Formula & Symmetry & Theory & Remark & Computed electronic band gap [eV] & measured \\
\hline
AuCsSb$_{2}$ & C2/m, #12 & r²SCAN+rVV10 & - & 0.00 & - \\
Ni$_{12}$Mg$_{2}$Si$_{7}$ & P$\bar{6}$, #174 & DFT-HSE06 & - & 0.00 & - \\
DyTlP$_{2}$Se$_{6}$ & P2$_{1}$, #4 & DFT-HSE06 & 4f levels left out & 2.06 & band gap = 2.03 eV (powder, diffuse reflectance) \\
InCsP$_{2}$S$_{7}$ & C2, #5 & r²SCAN+rVV10 & - & 2.44 & - \\
Sn$_{2}$Pt$_{2}$VSc & Pmn2$_{1}$, #31 & DFT-HSE06 & - & 0.19 & - \\
CaLaPd8B2 & P6/mmm & DFT-r2SCAN & - & 0.00 & - \\
Mn3SiS2F6 & C2 & r²SCAN+U & - & 3.30 & - \\
SbOBr & C2/m, #12 & DFT-HSE06 & - & 2.53 & - \\
TiSc$_{3}$Rb$_{3}$Se$_{8}$ & R$\bar{3}$m, #166 & r²SCAN+rVV10 & - & 0.86 & - \\
BaAsF$_{7}$ & P$\bar{1}$, #2 & GW (G₀W₀@r²SCAN) & - & 8.96 & - \\
FeCdI$_{4}$ & I$\bar{4}$, #82 & DFT-HSE06 & - & 3.13 & - \\
GaRhMn & P6$_{3}$/mmc, #194 & DFT-r2SCAN & - & 0.00 & - \\
Ba6N3H2Cl & P-3m1 & DFT-HSE06 & - & 1.94 & - \\
Au$_{4}$Ag$_{3}$La$_{2}$ & Fmmm, #69 & DFT-r2SCAN & - & 0.00 & - \\
HgSrCl$_{6}$ & P$\bar{1}$, #2 & DFT-HSE06 & - & 3.16 & - \\
TaF$_{5}$ & Pnma, #62 & DFT-HSE06 & - & 7.93 & - \\
Co$_{2}$MgSbO$_{6}$ & R3, #146 & DFT-HSE06 & - & 3.93 & - \\
BiLa$_{3}$Te$_{6}$ & Cmc2$_{1}$, #36 & DFT-HSE06 & - & 1.07 & - \\
PuPbLi$_{2}$Se$_{4}$ & P2/m, #10 & DFT-HSE06 & - & 0.34 & - \\
La$_{2}$OC$_{2}$N$_{4}$ & C2/c, #15 & DFT-HSE06 & - & 4.54 & - \\
Ce4O4S3 & Pbam & DFT-HSE06 & - & 1.11 & - \\
C$_{12}$H$_{22}$N$_{4}$O$_{2}$ & Fdd2, #43 & DFT-HSE06 & - & 4.01 & - \\
YGdO$_{2}$ & R$\bar{3}$m, #166 & DFT-HSE06 & - & 0.00 & - \\
IrSrO$_{4}$ & C2/c, #15 & DFT-HSE06 & - & 1.92 & - \\
CuZrY & Cmcm, #63 & DFT-r2SCAN & - & 0.00 & - \\
LuNa$_{3}$F$_{7}$ & Cm, #8 & DFT-HSE06 & - & 0.00 & - \\
AlBiS$_{3}$ & P2$_{1}$/c, #14 & DFT-HSE06 & - & 2.84 & - \\
perovskite CaPdH3 & Pm-3m & DFT-r2SCAN & - & 0.00 & - \\
VSbO4 & Pnna & DFT-HSE06 & - & 2.38 & - \\
HfBaS$_{3}$ & R$\bar{3}$, #148 & DFT-HSE06 & - & 3.48 & - \\
Cr$_{2}$Tl$_{3}$KO$_{8}$ & P$\bar{3}$m1, #164 & DFT-r2SCAN & - & 2.56 & - \\
Cs$_{2}$PuO$_{4}$H$_{2}$ & P$\bar{1}$, #2 & DFT-r2SCAN & - & 1.00 & - \\